{"compound": "Ba2Zn4InGe3", "space_group": "P-4m2, no. 115", "system": "cadmium substitutional on indium, 1/4 substitution", "method": "r²SCAN", "lattice constant a [Å]": 4.526, "lattice constant c [Å]": 10.92, "mean distance from the doped site to its 4 nearest neighbours [Å]": 2.744, "change in volume per atom [%]": -0.063}
{"compound": "Ag9In2Ga", "space_group": "P4/mmm", "system": "neutral Ag vacancy (site 4 of 4), 24-atom cell, from the pure elements", "method": "PBEsol", "defect formation energy [eV]": 0.70}
{"compound": "BaSr2RhO5 (100)", "space_group": "Immm, no. 71", "system": "5.7-Å-thick slab", "method": "r²SCAN", "mean distance to the nearest neighbour [Å]": 2.209, "distance between the film's outermost nuclei [Å]": 4.241, "shortest distance between two atoms [Å]": 1.977}
{"compound": "HfTa2Te6", "space_group": "C2/m, no. 12", "system": "nanosheet, 1 monolayer", "method": "r2SCAN+D3(BJ)", "mean distance to the nearest neighbour [Å]": 2.802, "height between the outermost atoms [Å]": 3.728, "lattice constant a [Å]": 3.768, "lattice constant b [Å]": 19.70}
{"compound": "Na2LaBiTe4", "space_group": "P2/m, no. 10", "system": "strontium substitutional on lanthanum, 1/4 substitution", "method": "PBEsol", "substitution energy [eV]": 1.34}
{"compound": "Pt2PdGe", "space_group": "Fmmm, no. 69", "system": "silicon substitutional on germanium, 1/8 substitution", "method": "SevenNet-0 (machine-learned potential)", "substitution energy [eV]": -0.61}
{"compound": "Ba3Au2Zn2P4", "space_group": "P-3m1, no. 164", "method": "r2SCAN+SOC", "density of states within about 0.4 eV of the Fermi level [states/eV per atom]": 0.138}
{"compound": "TlCoCl3", "space_group": "P63/mmc", "system": "(10-10) surface, 5.9 Å film", "method": "HSE06", "remark": "doubtful: this k-mesh is coarse for a metal", "electron affinity [eV]": 3.22}
{"compound": "Ba2AuIn4Ge3", "space_group": "P-4m2, no. 115", "method": "HSE06", "density of states within about 0.4 eV of the Fermi level [states/eV per atom]": 0.325}
{"compound": "ordered PbSe0.8Te0.2 (100)", "space_group": "I4/mmm, no. 139", "system": "8.7-Å-thick slab", "method": "HSE06", "calculated smallest direct gap [eV]": 1.495}
{"compound": "HgSn3SbP", "space_group": "P21/m", "system": "(010) surface, 7.9 Å film", "method": "r²SCAN", "density of states within about 0.2 eV of the Fermi level [states/eV per atom]": 0.351}
{"compound": "HfZrPtAu", "space_group": "P4mm, no. 99", "method": "r²SCAN", "elastic constant C33 [GPa]": 218.8, "elastic constant C44 [GPa]": 77.78, "energy of mixing from HfZrAu2 and HfZrPt2 in the P4mm structure [meV/atom]": 13.33, "Poisson's ratio (Hill average)": 0.316, "longitudinal speed of sound in a polycrystal [km/s]": 4.045, "transverse speed of sound in a polycrystal [km/s]": 2.096}
{"compound": "TaRh", "space_group": "P4/nmm, no. 129", "system": "neutral rhodium vacancy, Rh-rich environment, 32 atoms per supercell", "method": "PBEsol", "defect formation energy [eV]": 2.06}
{"compound": "CsAgPbF6", "space_group": "P312, no. 149", "system": "neutral lithium interstitial defect, 27-atom simulation cell", "method": "HSE06", "largest shift of a host atom [Å]": 2.750}
{"compound": "CuInSeS", "space_group": "Cc", "experiment": "CuInSeS (alloy, I-42d): band gap = 1.2 eV", "method": "HSE06", "calculated band gap [eV]": 1.07}
{"compound": "Sr2CaMg3", "system": "(110)-oriented film, about 9 Å thick, orientation given in the ordered crystal's axes, with barium in place of the outermost calcium", "method": "EV93", "work function [eV]": 2.47}
{"compound": "Sc4PdZnGa2", "space_group": "R-3m", "system": "(11-20) surface, 4.7 Å film", "method": "HSE06", "calculated band gap [eV]": 0.00}
{"compound": "ordered InGaTe2.5S0.5", "space_group": "Cm, no. 8", "method": "r2SCAN+D3(BJ)", "mean electron mass [electron masses]": 0.19}
{"compound": "CdAlSbSe (11-20)", "space_group": "R3m, no. 160", "system": "6.5-Å-thick slab", "method": "HSE06", "calculated band gap [eV]": 1.58}
{"compound": "CaGe2O5", "space_group": "Pbam, no. 55", "system": "boron substitutional on germanium (5-fold site), 1/8 substitution", "method": "r²SCAN", "net spin moment of the cell [μB]": 1, "largest spin moment on one atom [μB]": 0.449}
{"compound": "CdPtRh2O6", "space_group": "Cmmm", "system": "neutral Rh vacancy, 30-atom cell", "method": "optB88-vdW", "density of states within about 0.4 eV of the Fermi level [states/eV per atom]": 0.699}
{"compound": "TaMnCo2", "space_group": "Fm-3m, no. 225", "system": "neutral tantalum vacancy, 32-atom simulation cell", "method": "r²SCAN", "density of states within about 0.4 eV of the Fermi level [states/eV per atom]": 0.499, "spin polarisation near the Fermi level [%]": 47.07, "net spin moment of the cell [μB]": 43.74, "largest spin moment on one atom [μB]": 3.586}
{"compound": "Ga4AlSb5", "space_group": "Cm", "system": "neutral Ga vacancy (site 2 of 4), 30-atom cell, from the pure elements", "method": "LDA", "remark": "doubtful: it includes the strain energy of another functional's geometry", "defect formation energy [eV]": 2.22}
{"compound": "AgInSe2O8", "space_group": "C2/m, no. 12", "system": "neutral native selenium interstitial, 36-atom simulation cell", "method": "BEEF-vdW", "calculated widest gap near the Fermi level [eV]": 1.378, "calculated gap between filled and empty levels [eV]": 1.378}